First-principles data

[HSE06] BaSrAgBi in F-43m, +2% (111) biaxial strain: calculated E_g = 0.22 eV
[HSE06] Ge3SeTe2 in Pmmn, +1% biaxial strain in the (100) plane: calculated E_g = 0.58 eV
[PBEsol+U+SOC] CeRu₂Si₂ in I4/mmm: calculated E_g = 0.00 eV [measured: band gap 0 eV (a metal, no gap)]
[HSE06] KNaPuCl₆ in Cm, +3% (001) biaxial strain: calculated E_g = 3.22 eV